As measured, MnC18N5H16O4 (P-1) has a volume of 9.96 Å³/atom (296 K, diffraction). With rVV10, we obtain for MnC18N5H16O4 (No. 2) an atomic volume of 9.5 Å³/atom.
Calculations on ordered HgSe0.5Te0.5 (No. 121) with MACE-MPA-0 (machine-learned potential) yield an atomic volume of 34.0 Å³/atom.
As measured, AgInTe2 (I-42d) has a volume of 33.02 Å³/atom (diffraction). With r²SCAN, we obtain for chalcopyrite silver indium telluride an atomic volume of 34.1 Å³/atom.
Calculations on CuAgB2Se4 (No. 82) (+1.5% biaxial strain in the (001) plane) with GGA-PBEsol yield an atomic volume of 17.8 Å³/atom.
With GGA-PBEsol, we obtain for Pb4Zn2Se5Te (No. 164) an atomic volume of 25.5 Å³/atom.
Calculations on PbHg2SeTe2 (No. 8) with r²SCAN yield an atomic volume of 36.3 Å³/atom.
Calculations on Pt2Cu3Ga2 (No. 160) (+3% uniaxial strain along [0001]) with GGA-PBEsol yield an atomic volume of 13.8 Å³/atom.
With r²SCAN+D3(BJ), we obtain for Bi4Se3Te3 (R-3m) an atomic volume of 31.8 Å³/atom.